## cubic BaFeO<sub>3</sub>, -2.4% [111] uniaxial strain
PBEsol results
volume per atom: 11.8 Å³ per atom
observed: unstrained BaFeO3 (R3m): volume = 13.08 Å³/atom (293 K, diffraction)

## CdSr<sub>2</sub>RhO<sub>5</sub> (space group Immm, No. 71)
LDA results
volume per atom: 13.6 Å³ per atom

## ZnPb<sub>4</sub>S<sub>3</sub>Se<sub>2</sub> (space group I4/mmm, No. 139)
PET-OMAD-S (machine-learned potential) results
volume per atom: 25.5 Å³ per atom

## CsGaCdCl<sub>6</sub> (space group P312, No. 149)
PBEsol results
volume per atom: 31.2 Å³ per atom

## NiW (space group Pm-3m, No. 221)
SCAN+rVV10 results
volume per atom: 12.9 Å³ per atom

## ordered La<sub>2</sub>Ni<sub>3</sub>PtSi<sub>0.5</sub>Ge<sub>3.5</sub> (space group I-42m, No. 121)
SevenNet-0 (machine-learned potential) results
volume per atom: 17.8 Å³ per atom

## villiaumite (NaF)
PBEsol+D3(BJ) results
volume per atom: 11.9 Å³ per atom
observed: volume = 12.44 Å³/atom (303 K, diffraction)

## Ta<sub>6</sub>IrRh (space group Pm-3, No. 200)
r2SCAN results
volume per atom: 17.0 Å³ per atom

## Cs<sub>6</sub>OSe<sub>2</sub> (space group P-3m1, No. 164), at 0.5 gigapascals
PBEsol results
volume per atom: 36.0 Å³ per atom

## CrRh<sub>2</sub>S<sub>4</sub> (space group Fd-3m, No. 227)
PBEsol results
volume per atom: 16.6 Å³ per atom

## C<sub>18</sub>H<sub>10</sub>Cl<sub>2</sub>O<sub>2</sub>S<sub>2</sub> (space group P-1, No. 2), +1.5% [100] uniaxial strain
HSE06+D3 results
volume per atom: 11.5 Å³ per atom
observed: unstrained C18H10Cl2O2S2 (P-1): volume = 11.20 Å³/atom (130 K, diffraction)

## TiPtO<sub>4</sub> (space group P2/m, No. 10)
SevenNet-l3i5 (machine-learned potential) results
volume per atom: 11.0 Å³ per atom